GW (G0W0 from LDA) gives antifluorite Na2O ((110) plane strained biaxially by +1.6%) a calculated bandgap energy of 3.9 eV.
optB88-vdW predicts that ordered AlTe0.5Se0.5 (R3m) has a direction-averaged hole mass mh (harmonic mean) of 0.348 m0.
MACE-MPA-0 (machine-learned potential) gives IrCo2 (P-3m1) (-1.2% uniaxial strain along [0001]) (remark: not the ground state) an atomic volume of 12 Å^3/atom.
PBE gives a sheet of GeSSe a lowest optical phonon frequency at Γ (imaginary shown as negative) of 124.1 cm-1.
LDA gives CdZn2S3 (P3m1) (uniaxial [11-20] strain of +3%) a calculated bandgap energy of 1.2 eV.
MACE-MPA-0 (machine-learned potential) predicts that AlB2-type ScB2 (P6/mmm) has an atomic volume of 10 Å^3/atom. Experiment gives it a volume of 10.08 Å³/atom (diffraction).
PET-OMAD-S (machine-learned potential) predicts that ordered Sn0.5Ge0.25Si0.25 (Pm) has a formation energy per atom of 0.1 eV atom⁻¹.
HSE06@PBE predicts that S (P3_221) (biaxially strained by +1.5% in the (0001) plane, cell otherwise fixed) has a calculated direct gap Eg,dir of 3.179 eV.
PBEsol gives ordered Ba0.5Sr0.5Zr0.5Hf0.5O3 (Pmmm) (P = 2.5 GPa) a calculated bandgap energy of 3.4 eV.
MACE-MPA-0 (machine-learned potential) predicts that ordered W0.75Mo0.25O3 (Pmm2) ((100) plane strained biaxially by +0.75%) has an atomic volume of 15 Å^3/atom.
PBEsol gives FePtNi2 (Pmm2) (-0.75% uniaxial strain along [100]) an a of 3.654 angstrom, a lattice parameter b of 3.695 angstrom, a lattice parameter c of 10.62 angstrom, a density ρ of 12.79 g/cm³, an average nearest-neighbor distance of 2.511 angstrom and a minimum first-shell coordination distance d_min of Fe of 2.444 angstrom.
WC gives a 2D slab of GeO a calculated bandgap energy of 2.1 eV.
PBEsol+D3 gives CdHgZn2S4 (P3m1) (+3% biaxial strain in the (0001) plane) a direction-averaged hole mass mh (harmonic mean) of 0.335 m0.
PBE gives TiCrO3 (R32) a magnetization M of 0.4 μ_B/atom.
PBEsol gives RbCdCl3 (P6_3mc) (constrained to the RbCdBr3 lattice) (remark: doubtful: the cells may differ in a second way, such as a distortion that only some of them made, so their differences needn't come from the stated change) a CBM effective mass of 0.44 m0.
LAK gives HfRu2MoO8 (P2/m) an electronic density of states near the Fermi level (within about 0.4 eV) of 0.649 states/eV per atom.
PET-OMAD-S (machine-learned potential) gives Cs2RbLaCl6 (Fm-3m) an atomic volume of 39 Å^3/atom.
PBE0 predicts that Hf2GeO6 (Immm) has a calculated direct gap Eg,dir of 3.320 eV.
HSE06 gives a 2D slab of Sc2SeTe2 (εyy = +3%, other strain components zero, y in-plane and ⊥ shortest lattice vector) an E_vac − E_CBM of 4.3 eV.
PBE predicts that YErCoGe2 (C2/m) has a formation energy per atom of -0.8 eV atom⁻¹.
PBE predicts that B2 CoFe (Pm-3m) has a formation energy per atom of -0.1 eV atom⁻¹.
HSE06 gives Pb4P2S5Te2 (R-3m) a calculated direct gap Eg,dir of 0.421 eV.
r2SCAN gives InAl2AsBi2 (Cm) a density ρ of 5.993 g/cm³, an average nearest-neighbor distance of 2.604 angstrom, an a of 14.66 angstrom, a lattice parameter b of 4.405 angstrom, a lattice parameter c of 6.259 angstrom and an angle between the a and c axes of the conventional cell of 114.9 deg.
HSE06@PBE gives K2BaGeO4 (I-4) (at 6 GPa) a calculated direct gap Eg,dir of 5.196 eV.